DFT results

orthorhombic GaAlSe3 (Cmc21, #36), uniaxial strain ∥ [001]: +1%
functional: r²SCAN+D3(BJ)
a-axis lattice constant: 3.778 Å
unit-cell parameter b: 19.71 Å
cell parameter along the c axis: 6.286 Å
ρ: 4.735 g/cm^3
average nearest-neighbor distance: 2.411 Å
d_min(Se–first shell): 2.368 Å

cubic Ni2SiO4 (Fd-3m, #227)
functional: DFT-r2SCAN
a-axis lattice constant: 8.043 Å
ρ: 5.349 g/cm^3
average nearest-neighbor distance: 1.772 Å
experiment: a = 8.045 Å (spinel), density = 5.35 g/cm³ (spinel, 298 K, X-ray)

tetragonal Li2MnCl4 (I-4, #82), parallel spins
functional: DFT-PBEsol
a-axis lattice constant: 5.426 Å
cell parameter along the c axis: 11.00 Å
ρ: 2.160 g/cm^3
average nearest-neighbor distance: 2.340 Å

tetragonal CrNi5Cu2 (I4/mmm, #139)
functional: DFT-r2SCAN
a-axis lattice constant: 3.535 Å
cell parameter along the c axis: 14.00 Å
ρ: 8.968 g/cm^3
average nearest-neighbor distance: 2.478 Å

monoclinic PdSnSe4 (C2/m, #12), relaxed from C2/m
functional: r²SCAN+rVV10
a-axis lattice constant: 11.62 Å
unit-cell parameter b: 3.783 Å
cell parameter along the c axis: 6.480 Å
ρ: 6.417 g/cm^3
average nearest-neighbor distance: 2.555 Å
conventional-cell β: 100.7 deg

Ti3Nb3Ge4 (Amm2), -2% biaxial strain in the (001) plane
functional: DFT-r2SCAN
a-axis lattice constant: 3.438 Å
unit-cell parameter b: 9.419 Å
cell parameter along the c axis: 9.808 Å
ρ: 7.453 g/cm^3
average nearest-neighbor distance: 2.560 Å
d_min(Nb–first shell): 2.625 Å

Mn3B7O13Br (F-43c), spins parallel
functional: DFT-PBEsol
a-axis lattice constant: 12.23 Å
ρ: 3.841 g/cm^3
average nearest-neighbor distance: 1.599 Å

monoclinic Co2NiCu (P21/m, #11), uniaxial strain ∥ [100]: -3%
functional: DFT-PBEsol
a-axis lattice constant: 4.161 Å
unit-cell parameter b: 2.497 Å
cell parameter along the c axis: 8.234 Å
ρ: 9.499 g/cm^3
average nearest-neighbor distance: 2.406 Å
d_min(Co–first shell): 2.389 Å

scheelite YNbO4, ε_biax = +2% in the (001) plane
functional: DFT-r2SCAN
a-axis lattice constant: 5.303 Å
cell parameter along the c axis: 10.85 Å
ρ: 5.354 g/cm^3
average nearest-neighbor distance: 1.962 Å
d_min(O–first shell): 1.881 Å
largest O–ligand distance in the first coordination shell: 1.881 Å
experiment: unstrained YNbO4 (fergusonite, tetragonal, I41/a): density = 5.7 g/cm³ (natural mineral); unstrained YNbO4 (fergusonite-(Y), scheelite type, I41/a): a = 5.16, c = 10.89 Å

Ag2InSbSe4 (I-4m2), -1% biaxial strain in the (001) plane
functional: DFT-r2SCAN
a-axis lattice constant: 5.599 Å
cell parameter along the c axis: 11.65 Å
ρ: 6.984 g/cm^3
average nearest-neighbor distance: 2.800 Å
d_min(Ag–first shell): 2.800 Å
largest Ag–ligand distance in the first coordination shell: 3.018 Å

monoclinic C6H14N8NiO2 (P21/c, #14), pressurized to 8 GPa
functional: r²SCAN+rVV10
a-axis lattice constant: 4.905 Å
unit-cell parameter b: 6.347 Å
cell parameter along the c axis: 13.65 Å
ρ: 2.259 g/cm^3
average nearest-neighbor distance: 1.162 Å
d_min(H–first shell): 1.011 Å
experiment: C6H14N8NiO2 (P21/c): a = 5.438, b = 6.677, c = 15.437 Å (single crystal, 100 K, single-crystal X-ray diffraction, on the paper's own axes)

C4N5S3 (P-1), at 6 GPa
functional: r²SCAN+D3(BJ)
a-axis lattice constant: 3.859 Å
unit-cell parameter b: 7.978 Å
cell parameter along the c axis: 9.355 Å
ρ: 2.642 g/cm^3
average nearest-neighbor distance: 1.423 Å
d_min(S–first shell): 1.612 Å
experiment: C4N5S3 (P-1): a = 4.446, b = 8.407, c = 9.671 Å (single crystal, 293 K, single-crystal X-ray diffraction, on the paper's own axes)

trigonal Ba3Au2Zn2P4 (P-3m1, #164), pressurized to 6 GPa
functional: DFT-r2SCAN
a-axis lattice constant: 4.216 Å
cell parameter along the c axis: 16.07 Å
ρ: 7.115 g/cm^3
average nearest-neighbor distance: 2.641 Å
d_min(Ba–first shell): 3.145 Å
largest Ba–ligand distance in the first coordination shell: 3.573 Å

trigonal CdLaAu2Zn2 (P-3m1, #164), uniaxial strain ∥ [11-20]: +0.75%
functional: DFT-r2SCAN
a-axis lattice constant: 4.503 Å
cell parameter along the c axis: 7.058 Å
ρ: 10.34 g/cm^3
average nearest-neighbor distance: 2.767 Å
d_min(La–first shell): 3.249 Å
largest La–ligand distance in the first coordination shell: 3.529 Å

tetragonal InGaAsSb (P4/mmm, #123), pressurized to 0.5 GPa
functional: DFT-r2SCAN
a-axis lattice constant: 4.015 Å
cell parameter along the c axis: 5.821 Å
ρ: 6.746 g/cm^3
average nearest-neighbor distance: 2.839 Å
d_min(In–first shell): 2.839 Å
largest In–ligand distance in the first coordination shell: 2.910 Å

tetragonal MnFePtNi (P4mm, #99), pressurized to 3 GPa
functional: DFT-PBEsol
remark: not the ground state
a-axis lattice constant: 3.029 Å
cell parameter along the c axis: 5.478 Å
ρ: 12.05 g/cm^3
average nearest-neighbor distance: 2.506 Å
d_min(Ni–first shell): 2.462 Å
largest Ni–ligand distance in the first coordination shell: 3.029 Å